DFT results

GW (G₀W₀@PBE) run on RbReO4 (I41/a), +3% biaxial strain in the (100) plane finished: calculated bandgap = 7.3 eV
BEEF-vdW run on ZnCo2Fe (Fm-3m, #225) finished: calculated bandgap = 0.0 eV
HSE06+D3 run on ScInTe3 (Cmc21), -1.5% uniaxial strain along [100] finished: calculated bandgap = 1.2 eV
HSE06 run on InZnCsCl6 (P312, #149) finished: calculated bandgap = 5.2 eV
PBEsol run on titanium monocarbide (Cmmm, #65) finished: calculated bandgap = 0.0 eV
PBEsol run on CuPtO2 (P2/m, #10), using the PtAgO2 cell parameters finished: calculated bandgap = 0.0 eV
TPSS run on hexagonal zirconium monoxide (P-62m, #189), P = 20 GPa finished: calculated bandgap = 0.0 eV
HISS run on Pd2Co2SbAs (P4mm, #99) finished: calculated bandgap = 0.0 eV
PBEsol run on NbTa2ZrHfC5 (Imm2, #44), +3% biaxial strain in (001), no Poisson relaxation finished: calculated bandgap = 0.0 eV
PBEsol run on Ba2TlSbO6 (P4/mmm), P4/mmm order with 33% unlike pairs finished: calculated bandgap = 0.0 eV
rev-vdW-DF2 run on C6H2Br2N2O (P2_12_12_1, #19), P = 2 GPa finished: calculated bandgap = 1.8 eV
HSE06 run on bcc copper, P = 2 GPa finished: calculated bandgap = 0.0 eV [observed: Cu (Fm-3m) at ambient pressure: band gap 0 eV (a metal, no gap)]
HSE06+D3 run on nitronium nitrate (nitrogen pentoxide) (P6_3/mmc, #194), P = 2 GPa finished: calculated bandgap = 3.1 eV
LAK run on Ir7Zr (Fm-3m, #225) finished: calculated bandgap = 0.0 eV
rSCAN run on MoIrCo5Al (Amm2) finished: calculated bandgap = 0.0 eV
r2SCAN run on PtRhCaSi2 (I-4m2, #119) finished: calculated bandgap = 0.0 eV
MS2 run on Bi2O2Te (I4/mmm), +1% uniaxial strain along [110], other dimensions held finished: calculated bandgap = 0.0 eV
GW (G₀W₀@r2SCAN) run on V2MgO5 (Cmcm, #63), strained +1.12% in shear between [001] and [100] finished: calculated bandgap = 3.1 eV
HSE06 run on Ga2In3Sc2N7 (I4mm, #107), P = 6 GPa finished: calculated bandgap = 1.1 eV
HSE06 run on Hg2RhAl3 (R-3m), at 10 GPa finished: calculated bandgap = 0.0 eV
HSE06 run on MnB2GeO6 (R-3, #148), magnetic moments reversed on every other (0001) plane finished: calculated bandgap = 5.2 eV
HSE06 run on calcium thioaluminate (I422, #97), +0.8% [100] uniaxial strain finished: calculated bandgap = 4.6 eV [observed: unstrained CaAl2S4 (Fddd): band gap 4.63 eV (single crystal, 300 K, optical energy gap)]
HISS run on δ-TaN (Fm-3m) finished: calculated bandgap = 0.0 eV [observed: band gap 0 eV (NaCl type, a metal, no gap)]
HSE06 run on AlB3As4 (R3m, #160), +2% [1-100] uniaxial strain finished: calculated bandgap = 0.7 eV